Computed values

| Formula | Symmetry | System | Functional | Remark | Result | measured |
|---|---|---|---|---|---|---|
| hexagonal Al₂Se₃ | P6₁, no. 169 | at 2 GPa | DFT-LDA | - | calculated smallest direct gap 2.407 eV | Al2Se3 (defect wurtzite, P63mc) at ambient pressure: band gap 3.1 eV (300 K) |
| trigonal Cd₂MgSeTe₂ | P3m1, no. 156 | - | GW (G0W0@PBE) | - | calculated smallest direct gap 1.629 eV | - |
| orthorhombic As₃GaIn₂ | Imm2, no. 44 | - | r2SCAN meta-GGA | - | volume 26.5 Å³/atom | - |
| TlVCSn | P3m1 | - | DFT (PBE) | - | formation energy 0.96 eV/atom | - |
| Al2SeS | - | sheet, +1% biaxial strain in its plane | revPBE | without LO-TO splitting | highest zone-center phonon 456 cm-1 | - |
| orthorhombic BRe₃ | Cmcm, no. 63 | -1% biaxial strain in the (001) plane | r2SCAN meta-GGA | - | density of states within about 0.2 eV of the Fermi level 0.545 states/eV per atom; energy relative to the unstrained cell 4.544 meV/atom; mean in-plane stress, positive in tension -5.955 GPa | - |
| LiScCo4Se8 | F-43m | - | DFT-LDA | doubtful | hole mass (harmonic mean over directions) 1.549 m_e | - |
| zinc-blende GaAs | F-43m | - | PBEsol+D3(BJ) | - | calculated smallest direct gap 0.637 eV | band gap 1.4 eV (300 K) |
| rhombohedral Ga₃O₁₂Sc₃W | R3, no. 146 | - | DFT (PBE) | - | formation energy -2.51 eV/atom | - |
| rhombohedral O₃PbSn | R32, no. 155 | - | HSE06@PBE | - | calculated smallest direct gap 2.562 eV | O3PbSn (Fd-3m): band gap 2.8 eV (powder, UV-vis diffuse reflectance) |
| orthorhombic IrO₄Ti | Cmmm, no. 65 | +1.5% uniaxial strain along [001], other dimensions held | DFT (PBE) | - | density of states within about 0.2 eV of the Fermi level 0.385 states/eV per atom | - |
| orthorhombic CaO₆SrTa₂ | Amm2, no. 38 | - | SevenNet-0 (machine-learned potential) | - | bulk modulus 129 GPa | - |
| monoclinic GeSi | Cm, no. 8 | - | DFT (PBE) | - | volume 22.0 Å³/atom | - |
| orthorhombic GeHfO₈Ti₂ | Pmm2, no. 25 | -3% biaxial strain in the (001) plane | rev-vdW-DF2 | - | hole mass (harmonic mean over directions) 2.335 m_e | - |
| rhombohedral CrNaTe₂ | R3̄m, no. 166 | - | DFT (PBE) | - | magnetic moment 0.75 μB/atom | CrNaTe2 (P-3m1): saturation moment per atom 0.65 μB (single crystal, in a saturating field, 2 K, SQUID magnetometry) |
| cubic LiRuZn₂ | Fm3̄m, no. 225 | - | MACE-MPA-0 (machine-learned potential) | - | volume 13.8 Å³/atom | - |
| Pt8Ge3Si5 | Pm | - | DFT (PBE) | - | density of states within about 0.4 eV of the Fermi level 0.250 states/eV per atom | - |
| rhombohedral Cu₃Ni | R3̄m, no. 166 | -1% biaxial strain in the (0001) plane | DFT (PBE) | - | volume 11.4 Å³/atom | - |
| orthorhombic MoO₆W | Pmm2, no. 25 | +1% biaxial strain in the (010) plane | HSE06@PBE | - | calculated band gap 1.83 eV | - |
| rhombohedral HfSi₂Ta | R3̄m, no. 166 | - | LDA (VWN) | - | density of states within about 0.2 eV of the Fermi level 0.552 states/eV per atom; mean Fermi velocity 4.677 10⁵ m/s | - |
| S₃SeSn₂ | - | 2D sheet, +1.5% biaxial strain in its plane | PET-OMat-S (machine-learned potential) | - | lowest optical phonon at the zone centre (negative if imaginary) 63.99 cm⁻¹ | - |
| tetragonal HfN₂VW₂ | P4mm, no. 99 | - | SevenNet-0 (machine-learned potential) | without LO-TO splitting | highest zone-center phonon 738 cm-1 | - |
| cubic AgAu₂Cu | Fm3̄m, no. 225 | - | PET-OMat-S (machine-learned potential) | - | formation energy -0.01 eV/atom | - |
| In3AsSb2 | Imm2 | -1.5% uniaxial strain along [100] | DFT (PBE) | - | lowest optical phonon at the zone centre (negative if imaginary) 39.29 cm⁻¹ | - |
| monoclinic Ge₃Si₁₃ | Cm, no. 8 | - | Tersoff (force field) | - | volume 20.5 Å³/atom | - |
| trigonal S₂Se₂TaW | P3m1, no. 156 | - | PBE+D3(BJ) | - | volume 19.3 Å³/atom | - |
| tetragonal H₄InRb | I4̄m2, no. 119 | - | r²SCAN+rVV10 | - | hole mass (harmonic mean over directions) 0.853 m_e | - |
| rhombohedral FeHfO₃ | R3̄, no. 148 | - | DFT (PBE) | - | magnetic moment 0.80 μB/atom | - |
| Mn4N | Pm-3m | - | DFT (PBEsol) | - | bulk modulus 245 GPa | - |
| trigonal SeTeZn₂ | P3m1, no. 156 | - | DFT (PBEsol) | - | volume 25.2 Å³/atom | - |
| chalcopyrite CuGaSe₂ | I4̄2d, no. 122 | at 2 GPa | PBEsol+U | - | calculated band gap 0.83 eV | CuGaSe2 (chalcopyrite, I-42d) at ambient pressure: band gap 1.68 eV (300 K) |
| CaRu2HfO6 | R32 | - | SevenNet-l3i5 (machine-learned potential) | - | lowest optical phonon at the zone centre (negative if imaginary) -228.5 cm⁻¹ | - |